Computed values

AgIn3N2Se2 (#115) by r2SCAN => electronic density of states near the Fermi level (within about 0.2 eV) 0.139 states/eV per atom
LuNi3Si2 (P6/mmm), +1.5% biaxial strain in the (0001) plane by vdW-DF-C09 => electronic density of states near the Fermi level (within about 0.2 eV) 0.641 states/eV per atom
BaEr2NiO5 (#71) by PBEsol+SOC => electronic density of states near the Fermi level (within about 0.2 eV) 1.025 states/eV per atom, maximum spin magnetic moment on a single atom 2.631 μ_B, maximum absolute local orbital moment 3.980 μ_B [measured: ordered moment 7.9 μB (for Er, 4 K, neutron powder diffraction)]
MnRhAu (#129) by PBEsol => electronic density of states near the Fermi level (within about 0.2 eV) 0.820 states/eV per atom, spin polarization near EF 18.06 %, maximum spin magnetic moment on a single atom 3.497 μ_B, magnetocrystalline anisotropy energy (positive for an easy axis) 0.197 meV/atom, E_MCA/V (easy axis positive) 2.155 MJ/m³, M_orb for the most magnetic atomic species 0.016 μ_B
Nb3Ru4Cu (#139) by PBEsol => electronic density of states near the Fermi level (within about 0.2 eV) 0.349 states/eV per atom, Voigt–Reuss–Hill shear modulus 100.2 GPa, VRH Young's modulus 265.4 GPa, elastic stiffness coefficient c11 407.0 GPa, elastic stiffness coefficient c12 164.0 GPa, elastic stiffness coefficient c13 188.6 GPa
NbAg2 (Immm) by LDA => electronic density of states near the Fermi level (within about 0.2 eV) 0.480 states/eV per atom, Fermi-surface average of vF 3.980 10⁵ m/s
KErO2 (#166) by vdW-DF2 (remark: doubtful: the run may have ended in a false, metastable or unconverged electronic or spin state) => electronic density of states near the Fermi level (within about 0.2 eV) 1.724 states/eV per atom, Fermi-surface average of vF 0.232 10⁵ m/s, spin polarization near EF -100 %
Zr3ReAl3Si2 (#189) by r2SCAN => electronic density of states near the Fermi level (within about 0.2 eV) 0.508 states/eV per atom
MnNi5 (#189), (0001) biaxial strain, ε = -2.25% by HSE06 => electronic density of states near the Fermi level (within about 0.2 eV) 0.365 states/eV per atom, spin polarization near EF -40.93 %, maximum spin magnetic moment on a single atom 3.980 μ_B
Ti2S3Te (P3m1), at 6 GPa by r2SCAN+rVV10 => electronic density of states near the Fermi level (within about 0.2 eV) 0.312 states/eV per atom
TiCo4Ir (#216) by vdW-DF-C09 => electronic density of states near the Fermi level (within about 0.2 eV) 1.316 states/eV per atom, spin polarization near EF -59.22 %, maximum spin magnetic moment on a single atom 1.416 μ_B
ZnSb2 (#164) by HSEsol => electronic density of states near the Fermi level (within about 0.2 eV) 0.339 states/eV per atom, Fermi-surface average of vF 10.01 10⁵ m/s
Sr4Al5La (P4/mmm) by optB88-vdW => electronic density of states near the Fermi level (within about 0.2 eV) 0.609 states/eV per atom
BaAg2MnTe4 (#23) by WC => electronic density of states near the Fermi level (within about 0.2 eV) 0.350 states/eV per atom, spin polarization near EF 58.08 %, maximum spin magnetic moment on a single atom 3.335 μ_B
Yb3PbC (#221) by r2SCAN (remark: doubtful: two programs disagree under PBEsol) => electronic density of states near the Fermi level (within about 0.2 eV) 1.402 states/eV per atom
CoIr2Al2 (#139) by v2-sregTM => electronic density of states near the Fermi level (within about 0.2 eV) 0.677 states/eV per atom, spin polarization near EF -23.34 %, maximum spin magnetic moment on a single atom 1.922 μ_B